We ran rVV10 on Heusler Ni2MnSn (space group Fm-3m) and found that its spin magnetic moment of Ni is 0.24 μB and its spin magnetic moment of Mn is 3.47 μB.

We ran PBE+D3 on Ta2AlC MAX phase (space group P63/mmc) and found that its bulk modulus is 208 GPa. As measured, it has a bulk modulus of 251 GPa (by compression in a diamond-anvil cell).